Computed values

Compound & Symmetry & Method & Formation energy [eV/atom] & experiment \\
\hline
dolomite CaMg(CO3)2 & - & PET-MAD (a learned potential that was trained on r2SCAN), at its own relaxed structure and not DFT's & -2.3 & formation enthalpy -2330 kJ/mol (298.15 K, Holland-Powell assessment of calorimetry and phase equilibria) \\
KEuGeS4 & P21 & PBE+D3 & -1.2 & - \\
Pd2TiIn & Fm-3m & PBEsol & -0.6 & - \\
antifluorite Li2Te & Fm-3m & r2SCAN+D3 & -1.2 & formation enthalpy -85 kcal/mol, or -1.23 eV/atom (298 K) \\